First-principles data

PBEsol run on HfSiC2 (space group No. 156) finished: formation energy = -0.05 eV/atom
HSE03 run on PdInSn (space group F-43m) finished: elastic constant C44 = 30.15 GPa, Poisson's ratio (Hill average) = 0.344, longitudinal speed of sound in a polycrystal = 3.771 km/s, transverse speed of sound in a polycrystal = 1.839 km/s, elastic Debye temperature = 218.8 K
r²SCANh run on Ba4SeTe3 (space group No. 47), -1.6% biaxial strain in the (001) plane finished: computed band gap = 2.41 eV
r2SCAN run on ZnCa2H3O3F3 (space group No. 8) finished: static dielectric constant = 7.3
PBEsol run on Pd2Au3 (space group No. 139) (remark: doubtful) finished: density of states within about 0.2 eV of the Fermi level = 0.469 states/eV per atom
HSE06 run on Al2GaInN4 (space group No. 166), -1% biaxial strain in the (0001) plane finished: computed smallest direct gap = 3.990 eV
r2SCAN run on Ti6Al2As (space group P-62m), on the lattice of Ti6Ga2As finished: resistivity at 300 K = 54.1 μΩ cm
MACE-MPA-0 (machine-learned potential) run on ScTaP (space group P4/nmm) finished: bulk modulus = 143 GPa
RS-DDH run on CN (space group Pnnm), +1.6% biaxial strain in the (010) plane (remark: doubtful: the k-points may have missed a band edge, or a crossing of bands) finished: computed band gap = 5.39 eV
AM05 run on Zn4Cu6VTa (space group No. 139), at 5 GPa finished: density of states within about 0.4 eV of the Fermi level = 0.481 states/eV per atom
PBEsol run on Cu2MgGeTe3Se (space group No. 8) finished: bulk modulus = 54 GPa
PBEsol run on AgLaBaO4 (space group No. 107) finished: lowest optical phonon at the zone centre (negative if imaginary) = -49.38 cm⁻¹
r2SCAN run on RhLuF6 (space group No. 148) finished: computed band gap = 2.57 eV
HSE06 run on AlRe2 (space group No. 139) (remark: doubtful) finished: mean Fermi velocity = 5.617 10⁵ m/s
optB88-vdW run on fluorite-type MgF2 (space group Fm-3m) finished: computed band gap = 6.24 eV [observed: MgF2 (P42/mnm): optical gap 11.8 eV (single crystal, approximate one-photon absorption edge)]
r²SCAN+D3(BJ) run on AsNS2F6 (space group No. 12), at 1.5 GPa (remark: doubtful) finished: lattice constant c = 5.121 Å, change in volume = -6.749 % [observed: AsNS2F6 (C2/m): a = 9.554, b = 6.597, c = 5.302 Å (single crystal, 293 K, single-crystal X-ray diffraction, on the paper's own axes)]
r²SCAN+D3(BJ)-ATM run on ZnCa3O4 (space group No. 65), -2.4% uniaxial strain along [001] finished: volume = 12.5 Å³/atom
SG4 run on Al3Ga2As5 (space group No. 160) finished: hole mass (harmonic mean over directions) = 0.170 m_e
r2SCAN run on CuNi (space group No. 221) (remark: without LO-TO splitting) finished: highest zone-center phonon = 273 cm-1
HSE06 run on BaRbSbCl6 (space group No. 149) finished: lowest optical phonon at the zone centre (negative if imaginary) = 14.15 cm⁻¹
TPSS run on In4PAs2Sb (space group P-4m2) finished: computed band gap = 0.00 eV
PBEsol run on GeSiS2Se2 (space group No. 5) finished: static dielectric constant = 9.5
optB88-vdW run on SnSeTe (space group No. 164), on the lattice of TiSeTe finished: computed band gap = 0.00 eV
BEEF-vdW run on Ru4La2Si3GeN2 (space group No. 38) (remark: doubtful: the cell and its end members may not have kept one structure) finished: energy of mixing from LaRu2Si2N and LaRu2Ge2N in the I4/mmm structure = 2.717 meV/atom